When double perovskite Cs₂AgInBr₆ (under an applied pressure of 1.5 GPa) is calculated with GGA-PBE, the average volume per atom is 33.7 A^3/atom. We ran PET-MAD-S 1.6 (machine-learned potential) on MoP in P-6m2 (+3.6% biaxial strain in the (0001) plane) and found that its average volume per atom is 15.2 A^3/atom. Experimentally, unstrained MoP (P-6m2) has a volume of 14.35 Å³/atom (diffraction). When Hg3Zn5Se8 in Pm (-1% biaxial strain in the (001) plane) is calculated with Stillinger-Weber (force field), the average volume per atom is 24.4 A^3/atom. When β-Ge₃N₄ in P6₃/m (+3% uniaxial strain parallel to [0001]) is calculated with GGA-PBEsol, the average volume per atom is 12.8 A^3/atom. When ordered Hf₀.₅Ti₀.₅O₂ in I4̄m2 (under an applied pressure of 10 GPa) is calculated with PBE+U, the average volume per atom is 12.5 A^3/atom. We ran GGA-PBEsol on Ga₂B₂N₃P in P3m1 and found that its average volume per atom is 10.1 A^3/atom. We ran GGA-PBEsol on CaMg2Bi2 in P-3m1 and found that its average volume per atom is 29.5 A^3/atom. In experiments on CaMg2Bi2 (P-3m1), the volume is 29.76 Å³/atom (diffraction). When Rb₂EuBe₂F₈ in R3̄m is calculated with PBE+U, the average volume per atom is 15.1 A^3/atom. When ordered Mg₀.₅Zn₀.₅O in Pmn2₁ is calculated with PET-MAD-S 1.6 (machine-learned potential), the average volume per atom is 11.8 A^3/atom. When Nb₂CuCo in P4/mmm is calculated with MACE-MPA-0 (machine-learned potential), the average volume per atom is 14.8 A^3/atom. We ran GGA-PBE on CuGaSSe in P3m1 ((112̄0)-plane biaxial strain: -0.5%) and found that its average volume per atom is 21.4 A^3/atom. We ran GGA-PBEsol on α-Si3N4 in P31c (+3% biaxial strain in the (11-20) plane) and found that its average volume per atom is 11.0 A^3/atom. In the lab, unstrained Si3N4 (P31c) shows a volume of 10.49 Å³/atom (diffraction). When NbWTe₄ in Pmn2₁ ((100)-plane biaxial strain: +2.4%) is calculated with PBE+D3(BJ), the average volume per atom is 25.7 A^3/atom. We ran GGA-PBEsol on Mn₃Fe₃Sn₂ in P6̄m2 ((0001)-plane biaxial strain: -0.5%) and found that its average volume per atom is 13.1 A^3/atom. When ordered Ga₀.₆Al₀.₄P in R3m is calculated with GGA-PBE, the average volume per atom is 20.9 A^3/atom. When PdCoSi₄ in P4/mmm is calculated with GGA-PBE, the average volume per atom is 14.5 A^3/atom.